{"compound": "indium-doped Si3Ge (P-4m2) containing 2.5×10²⁰ cm⁻³ of substitutional In_Ge (2.08% of that sublattice)", "system": "ordered alloy, periodic array of neutral dopants, at the undoped r2SCAN lattice, no spin-orbit coupling", "method": "LAK on r2SCAN geometries", "remark": "the same calculation in HSE06 missed its lab check", "optical effective mass of the valence-band holes [mₑ]": 0.355, "unscreened plasma frequency [eV]": 0.988}
{"compound": "P21/c-phase Hf0.5Zr0.5O2 with 6.25% of cation sites Y, 6.25% of cation sites Gd and 3.12% of O sites vacant to compensate charge", "system": "stress-free, one quasi-random Hf14Zr14Y2Gd2O62 cell", "method": "r2SCAN+rVV10", "remark": "not checked against measurements", "energy referenced to the polar Pca21 structure [meV per formula unit]": -14.0}
{"compound": "4H-SiC", "system": "arsenic–vacancy defect pair (As_{Si}–v_{Si}), 4H polytype, charge -1, spin 1, on the quasi-cubic site of Si and the quasi-cubic site of Si, about C1 symmetry, nucleus: Si with 4 C at 1.83 to 1.90 Å, 4.92 Å from the atom with the most spin", "method": "r2SCAN on HSE06 geometries", "remark": "the isotropic part lacks core polarization", "Fermi-contact hyperfine coupling a for silicon-29 [MHz]": 16.2, "²⁹Si anisotropic HFCC A_aniso (A∥ = A_iso + 2A_aniso) [MHz]": 0.19}
{"compound": "a rearranged form of amorphous SiO2 with OH, after adsorbing 0.7 HF per nm²", "system": "1.45 nm² cell", "method": "RPBE//r2SCAN+rVV10", "remark": "a rebuilt layer, which a real surface needn't reach; one patch of a glass that a learned potential made", "surface-modification-induced change in vacuum level relative to the electrostatic potential at the slab center [eV]": 0.33}
{"compound": "bare TiSi2 (001) substrate (C54 phase)", "system": "O atom (bonded to Mo, and to Si and Ti of the surface) of intact adsorbed MoO2Cl2, coverage 0.64 per nm²", "method": "r2SCAN on r2SCAN+rVV10 geometries", "remark": "the thin slab distorts; the surface is metastable, as it has a lower form; partly dissociated, with a bond stretched by over 18%; at best metastable, as a reacted form is lower", "Bader charge on O in the ground state [e]": -1.39, "Bader atomic charge q(O) in the core-hole final state, hole charge counted [e]": -0.90, "ΔN_Bader of the adsorbate (core-hole state minus ground state, overestimates charge transfer)": 0.63}
{"compound": "Mo1 Si2", "system": "[1-11]-oriented step edge on the (110) face, C11b structure, unreconstructed, one layer high, from the vicinal (4 3 -1) surface with terraces 13.7 Å wide, lowest-energy edge termination in PBEsol at midway chemical potentials, whose least coordinated atom is Si with 5 neighbours, stoichiometric", "method": "RPBE on rescaled PBEsol geometries", "remark": "the same calculation in r2SCAN+rVV10 missed its lab check", "ledge formation energy per edge repeat unit [meV]": 396, "formation energy per unit length of step edge [meV/Å]": 86.9}
{"compound": "Cs + Bi system (two neutral atoms in free space)", "system": "lowest electronic state found, relative to the separate atoms", "method": "scalar-relativistic PBE0", "remark": "not checked against measurements; lacks spin-orbit coupling, which matters here", "E_int at R = 1.2 Å [eV]": 179.3, "E_int at R = 1.3 Å [eV]": 123.5, "E_int at R = 1.4 Å [eV]": 86.27, "E_int at R = 1.5 Å [eV]": 60.77, "E_int at R = 1.6 Å [eV]": 42.91, "E_int at R = 1.8 Å [eV]": 21.25}
{"compound": "bulk solid MgCl2", "space_group": "R-3m", "system": "etch reaction MgCl2(s) + NH3(g) → MgCl(NH2)(g) + HCl(g)", "method": "HSE06-D3(BJ)//r2SCAN+rVV10", "remark": "only r2SCAN+rVV10 has a lab check's verdict", "overall energy of reaction per atom etched [eV]": 4.29}
{"compound": "bare Cu(111)", "system": "reaction Zr(NMe2)4 → Zr(NMe2)3* + NMe2* (Zr(NMe2)4 = tetrakis(dimethylamido)zirconium) at a full inhibitor layer of butanethiol (bound by BuSH → C4H9S* + ½ H2; 6.1 per nm²), less one molecule per cell,, 1.48 nm² cell", "method": "r2SCAN+rVV10", "remark": "not checked against measurements; a product has no bond to the surface, and might desorb; a surface atom is drawn up, over an unknown barrier", "ΔE_r for forming the adsorbed products from the non-interacting reactants [eV]": 2.02}
{"compound": "O-vacancy defect in a-In-Ga-Zn-O of metal composition In:Ga:Zn = 2:1:3 (atomic)", "system": "162-atom sample no. 4", "method": "HISS", "remark": "a learned potential made the glass; not checked against measurements; corrected for the glass's own relaxation", "defect level +2/0 below E_C (positive = below the CBM), with each charge state at its minimum-energy site [eV]": -0.38}
{"compound": "hydroxylated m-HfO2(-111) with 2.3 terminal and 2.3 bridging OH groups per nm²", "system": "band of the bend of OH bonded to two Hf (the higher in wavenumber of 2 such; one mode per cell) at the reacting site before the step OH* + aniline → NHPh* + H2O, 1.3 nm² cell", "method": "r2SCAN+rVV10", "remark": "such values missed their lab check in r2SCAN+rVV10", "harmonic vibrational wavenumber ν̃ [1/cm]": 1088, "ν̃_harm with H replaced by ²H [1/cm]": 789}
{"compound": "B in place of one Si atom 4.4 Å below the Co/Si-terminated CoSi(100) surface", "method": "rev-vdW-DF2", "h_B above the clean-surface top atomic plane [Å]": -4.43, "off-center displacement of B [Å]": 0.11, "closest boron–cobalt contact distance [Å]": 2.17, "atoms-in-molecules (AIM) charge of boron [e]": -0.14, "largest host-lattice atomic displacement u_max [Å]": 0.17}
{"compound": "free-standing rutile (P42/mnm) TiO2(101) slab with 6 cation layers", "system": "2×1 cell, with 2 NH3 taken up on each face per 50 Å² cell", "method": "PBEsol on r2SCAN+rVV10 geometries", "remark": "not checked against measurements; these methods wrongly put other TiO2 phases below rutile", "energy above the bulk rutile polymorph (P42/mnm) plus free NH3 at 0 K [meV per cation]": 79.7}
{"compound": "In2 Ni1 Y1", "space_group": "Cmcm, orthorhombic", "system": "axes a < c < b", "measured": "a = 4.315, b = 10.42, c = 7.3 Å (diffraction, on the paper's own axes)", "method": "r²SCAN", "a-axis lattice constant [Å]": 4.316, "lattice constant b [Å]": 10.458, "unit cell dimension c [Å]": 7.303}
{"compound": "polar Pca2_1 HfO2(001) slab between the N faces of two NbN(111) electrodes shorted together", "system": "8 cation planes thick, rock-salt NbN strained to fit the film, abrupt single-domain model, polarization counted from cubic fluorite, at the interface that the polarization points toward", "method": "r2SCAN+rVV10", "remark": "not checked against measurements; an electrode reconstructed; the film reconstructed here", "height of the first electrode layer above the film's outermost cations [Å]": 2.05, "corrugation of the electrode plane nearest the film [Å]": 0.28, "Bader charge per unit area of the electrode half nearer the interface [e/nm²]": -2.88, "mean QTAIM charge of the outermost O atoms in the film [e]": -1.25, "height of the film's outermost O atom relative to its last cation plane [Å]": 0.38}
{"compound": "Si0.5Ge0.5(100)-(2×1), with one Cl on each dimer atom", "system": "etch step (*Ge)(*GeCl)(*Si)SiCl → the surface without it + SiCl2(g) (SiCl2 leaving, with its neighbour's Cl), 1.22 nm² cell", "method": "r2SCAN+rVV10", "remark": "one random arrangement of the alloy; the saddle covers only part of the step", "zero-point correction to the activation barrier [eV]": -0.07}